Calculations on Bi2RuAlO6 in P4/mmm with MACE-MPA-0 (machine-learned potential) yield a minimum optical phonon frequency ω_min at the Γ point (imaginary modes negative) of -177.1 cm^-1.
Calculations on ScInSiGeO7 in P1 ((001) plane strained biaxially by +1.2%) with DFT-PBEsol yield a conduction-band effective mass of 0.43 m_e.
Calculations on CdZnSeTe in R3m ((10-10) plane strained biaxially by +2.4%) with MACE-MPA-0 (machine-learned potential) (remark: without LO-TO splitting) yield a highest phonon wavenumber at q = 0 (without LO–TO splitting) of 152 cm^-1.
With DFT-PBE, we obtain for LaBiAl2O6 in P4/mmm an incompressibility of 191 GPa.
Calculations on BaSr2Hf3O9 in Cmmm with MACE-MPA-0 (machine-learned potential) (remark: without LO-TO splitting) yield a highest phonon wavenumber at q = 0 (without LO–TO splitting) of 792 cm^-1.
Calculations on W3MoS8 in P-6m2 (+1.5% biaxial strain in the (0001) plane) with PBE+D3(BJ) yield an E(ε) − E(0) of 6.658 meV/atom and an average in-plane stress (σ_xx + σ_yy)/2 (tensile > 0) of 4.221 GPa.
Calculations on RhCuAl4 in P4/mmm (2.5 GPa) with PW91 yield a density of states N(E) averaged over approximately E_F ± 0.2 eV of 0.472 states/eV per atom.
With SCAN, we obtain for a sheet of CdNi2Cl6 an ionization potential (IP) of 7.41 eV.
Calculations on Al4TeSe2S in P3m1 with SevenNet-l3i5+D3(BJ) (machine-learned potential) yield an incompressibility of 23 GPa.
Calculations on SnGeSi2O8 in P1 ((001) plane strained biaxially by -0.5%) with DFT-PBE yield a conduction-band effective mass of 0.66 m_e.
When unstrained Sc4Co7Ge6 (U4Re7Si6 type, Im-3m) is measured, a = 7.85 Å. Calculations on Sc4Co7Ge6 in Im-3m (ε_[111] = +0.8%, uniaxial) with DFT (LDA) yield a lattice parameter a of 7.672 Å, a density of 7.562 g cm⁻³, a mean nearest-neighbor separation of 2.454 Å, a minimum first-shell distance around Ge of 2.373 Å, a distance from germanium to the furthest atom in its first coordination sphere of 2.430 Å and an average Poisson strain of -0.177 %.
With DFT (LDA), we obtain for a sheet of CoNiBr4 (+2.25% equibiaxial in-plane strain) a work function of 5.85 eV.
Calculations on a sheet of Mn4Se3Te (-0.75% uniaxial strain along the shortest lattice vector) with DFT-PBEsol yield a density of states N(E) averaged over approximately E_F ± 0.2 eV of 0.514 states/eV per atom, a spin polarization ratio near the Fermi energy of 37.16 %, a largest single-site spin moment (m_max) of 1.532 μB, an E(ε) − E(0) of 0.192 meV/atom and a uniaxial stress (tension positive) of -0.090 N/m.
As measured, SrSi2 (I41/amd) has a formation enthalpy of -120.9 kJ/mol (298 K, Knudsen effusion mass spectrometry and weight loss). Calculations on cubic strontium disilicide with WC yield a formation energy per atom of -0.42 eV/atom.
With SevenNet-0 (machine-learned potential), we obtain for GeSi4C4Sn in R3m a minimum optical phonon frequency ω_min at the Γ point (imaginary modes negative) of 70.41 cm^-1.
With PET-MAD-S 1.6+D3(BJ) (machine-learned potential), we obtain for In8Te2Se3S3 in P3m1 an atomic volume of 29.4 Å3/atom.
Calculations on Al5PAs4 in R3m with DFT-PBEsol yield a directional harmonic mean hole mass ⟨1/m_h*⟩⁻¹ of 0.273 m_e, a Hill shear modulus of 40.61 GPa, a Hill-averaged Young's modulus of 103.2 GPa, a C11 of 137.1 GPa and a C12 of 48.21 GPa.
When ThO2 (Fm-3m) is measured, the highest zone-centre phonon is 466 cm⁻¹ (by Raman spectroscopy, on a single crystal). With DFT-r2SCAN, we obtain for ThO2 in Fm-3m (remark: without LO-TO splitting) a highest phonon wavenumber at q = 0 (without LO–TO splitting) of 451 cm^-1.
Calculations on Hf2Ag in I4/mmm with DFT-r2SCAN yield an atomic volume of 20.3 Å3/atom.
Calculations on SbAlP2 in R3m with DFT (LDA) yield a minimum optical phonon frequency ω_min at the Γ point (imaginary modes negative) of 47.69 cm^-1.
With DFT-PBE, we obtain for InGa3N4 in Pm (remark: doubtful) a mean clamped-ion dielectric constant of 7.650 and a directionally averaged long-wavelength refractive index of 2.766.
With PET-OMat-S (machine-learned potential), we obtain for SnGe2Si3N8 in C2 ((001) plane strained biaxially by -2.4%) an atomic volume of 10.9 Å3/atom.
With DFT-PBE, we obtain for a sheet of SnPtS4 (+2.4% biaxial strain in its plane) a calculated minimum vertical band gap of 1.704 eV.
Calculations on HfCO4 in Pmmm (5 GPa) with DFT-r2SCAN yield a calculated band gap of 0.00 eV.
With DFT-PBE, we obtain for a sheet of silicon monophosphide (SiP) (at the lattice parameters of GeP) an ionization potential (IP) of 5.73 eV.
Calculations on ZnSiPSb in Pmm2 with DFT-PBE (remark: doubtful) yield a density of states N(E) averaged over approximately E_F ± 0.2 eV of 0.157 states/eV per atom.
With DFT-r2SCAN, we obtain for MnAs in P63/mmc (started as wurtzite) (remark: not the ground state; doubtful: the reference from which the result counts may be unsound) an energy relative to the Pnma phase of 137.4 meV/atom.
With PET-OMAD-S+D3(BJ) (machine-learned potential), we obtain for Al4TeSeS2 in P3m1 (ordering with P3m1 symmetry, 12% of pairs unlike) an atomic volume of 23.1 Å3/atom.
With DFT-PBE, we obtain for RbAgO in I4/mmm a calculated band gap of 1.42 eV.
With DFT-PBEsol, we obtain for Si2GeSn in R3m an atomic volume of 24.0 Å3/atom.
Calculations on ScLuAl2Se6 in P21/c with rVV10 yield a directional harmonic mean hole mass ⟨1/m_h*⟩⁻¹ of 0.336 m_e.
As measured, SiO2 (P41212) has a volume of 14.27 Å³/atom (diffraction). With SevenNet-0 (machine-learned potential), we obtain for low cristobalite (silicon(IV) oxide) an atomic volume of 15.4 Å3/atom.